Computed values

Compound  Symmetry  Case  Method  Remark  Result  experiment
Mg2Cd3Se5  Cmc21  -  hybrid DFT (HSE06)  -  theoretical minimum vertical gap between the valence and conduction bands 2.32 eV  -
monoclinic Ca2MnSnO6  P21/c, monoclinic  -  r²SCAN+U  -  theoretical minimum vertical gap between the valence and conduction bands 2.00 eV; theoretical electronic band gap Eg with SOC included 2.00 eV  -
monoclinic FeNbTe3  P21/m, monoclinic  -  hybrid DFT (HSE06)  -  theoretical minimum vertical gap between the valence and conduction bands 0.46 eV  -
monoclinic yttrium oxyorthogermanate  C2/c, monoclinic  -  DFT (r2SCAN)  -  theoretical minimum vertical gap between the valence and conduction bands 4.82 eV  -
tetragonal K2CdGeTe4  I-42m, tetragonal  -  hybrid DFT (HSE06)  -  theoretical minimum vertical gap between the valence and conduction bands 1.31 eV  -
monoclinic SrMgCl4  P2/c, monoclinic  -  hybrid DFT (HSE06)  -  theoretical minimum vertical gap between the valence and conduction bands 6.54 eV  -
monoclinic Ag2ZnSiTe3S  Cm, monoclinic  -  r²SCANh  -  theoretical minimum vertical gap between the valence and conduction bands 1.16 eV; theoretical electronic band gap Eg with SOC included 1.02 eV; crystallographic density Dx 5.50 g/cm³; energy relative to competing phases 78 meV atom⁻¹  -
KBrF4  I4/mcm  -  HSE06+D3  -  theoretical minimum vertical gap between the valence and conduction bands 5.32 eV; theoretical electronic band gap Eg with SOC included 5.27 eV; crystallographic density Dx 3.09 g/cm³; energy relative to competing phases -73 meV atom⁻¹  -
K3ScV2O8  P-3m1  -  hybrid DFT (HSE06)  -  theoretical minimum vertical gap between the valence and conduction bands 4.80 eV  -
tetragonal lanthanum vanadate  -  -  hybrid DFT (HSE06)  -  theoretical minimum vertical gap between the valence and conduction bands 4.70 eV; crystallographic density Dx 4.64 g/cm³  -
orthorhombic Na3VOS3  Pnma, orthorhombic  -  hybrid DFT (HSE06)  -  theoretical minimum vertical gap between the valence and conduction bands 2.97 eV  -
tetragonal PbSbO2I  I4mm, tetragonal  -  HSE06+D3  -  theoretical minimum vertical gap between the valence and conduction bands 2.73 eV; theoretical electronic band gap Eg with SOC included 1.99 eV; crystallographic density Dx 8.00 g/cm³; energy relative to competing phases 70 meV atom⁻¹  PbSbO2I (alloy, I4/mmm): band gap 2.48 eV (UV/Vis diffuse reflectance)
orthorhombic In2VO5  Pna21, orthorhombic  -  r²SCAN+U  -  theoretical minimum vertical gap between the valence and conduction bands 1.15 eV  -
BiSbS3  Pnma  -  HSE06+D3  -  theoretical minimum vertical gap between the valence and conduction bands 1.62 eV; crystallographic density Dx 6.09 g/cm³; energy relative to competing phases 2 meV atom⁻¹  -
monoclinic BiWSbO6  C2, monoclinic  -  hybrid DFT (HSE06)  -  theoretical minimum vertical gap between the valence and conduction bands 3.24 eV  -
perovskite ScRhO3  -  -  DFT (r2SCAN)  -  theoretical minimum vertical gap between the valence and conduction bands 1.49 eV  -
triclinic SrP8  P-1, triclinic  -  hybrid DFT (HSE06)  -  theoretical minimum vertical gap between the valence and conduction bands 1.68 eV  -
orthorhombic potassium stannate  Cmc21, orthorhombic  non-spin-polarized  r²SCAN+rVV10  -  theoretical minimum vertical gap between the valence and conduction bands 2.91 eV  -
tetragonal ThP2S6  P42/m, tetragonal  -  hybrid DFT (HSE06)  -  theoretical minimum vertical gap between the valence and conduction bands 3.65 eV  -
ZnIn2Te4  I-4  -  hybrid DFT (HSE06)  -  theoretical minimum vertical gap between the valence and conduction bands 1.69 eV; theoretical electronic band gap Eg with SOC included 1.38 eV  smallest direct gap 1.87 eV (reflectivity), band gap 1.4 eV (roughly, a direct gap, at an unstated temperature, by optical absorption)
trigonal ordered MoTe1.5Se0.5  P3m1, trigonal  -  hybrid DFT (HSE06)  -  theoretical minimum vertical gap between the valence and conduction bands 1.18 eV; theoretical electronic band gap Eg with SOC included 0.98 eV  -
triclinic Ba8Fe8O21  P1, triclinic  -  r²SCAN+U  -  theoretical minimum vertical gap between the valence and conduction bands 0.80 eV  -
rosiaite-type strontium metaantimonate  -  -  hybrid DFT (HSE06)  -  theoretical minimum vertical gap between the valence and conduction bands 5.11 eV  -
In2ZrSe3  P21/m  -  hybrid DFT (HSE06)  -  theoretical minimum vertical gap between the valence and conduction bands 0.49 eV  -
calcite-type scandium borate  -  -  hybrid DFT (HSE06)  -  theoretical minimum vertical gap between the valence and conduction bands 6.30 eV  -
rhombohedral Bi2FeGaO6  R3, rhombohedral  -  r²SCAN+U  -  theoretical minimum vertical gap between the valence and conduction bands 2.59 eV  -
orthorhombic ZnAlSbTe  Pmn21, orthorhombic  -  hybrid DFT (HSE06)  -  theoretical minimum vertical gap between the valence and conduction bands 2.13 eV  -
tetragonal TbAgTe2  P-421m, tetragonal  -  r²SCANh  4f levels left out  theoretical minimum vertical gap between the valence and conduction bands 1.61 eV; theoretical electronic band gap Eg with SOC included 1.51 eV  -
orthorhombic barium metatantalate  Cmcm, orthorhombic  -  hybrid DFT (HSE06)  -  theoretical minimum vertical gap between the valence and conduction bands 4.70 eV; theoretical electronic band gap Eg with SOC included 4.60 eV  BaTa2O6 (orthorhombic): band gap 4.1 eV; BaTa2O6 (tetragonal, P4/mbm): band gap 3.8 eV
monoclinic AlNbO4  C2/m  -  hybrid DFT (HSE06)  -  theoretical minimum vertical gap between the valence and conduction bands 5.37 eV; theoretical electronic band gap Eg with SOC included 5.12 eV  -
monoclinic Cu6Zn3Sn3Se4S8  Cm, monoclinic  -  hybrid DFT (HSE06)  -  theoretical minimum vertical gap between the valence and conduction bands 0.93 eV; theoretical electronic band gap Eg with SOC included 0.92 eV  -
KMgP  P4/nmm  -  hybrid DFT (HSE06)  -  theoretical minimum vertical gap between the valence and conduction bands 2.54 eV  -